Calculated properties

| Compound | Case | Theory | V/N [Å^3/atom] | measured |
|---|---|---|---|---|
| zinc-blende ZnO | (001) biaxial strain, ε = +0.75% | RPBE | 12.9 | unstrained ZnO (P63mc): volume = 11.90 Å³/atom (293 K, diffraction) |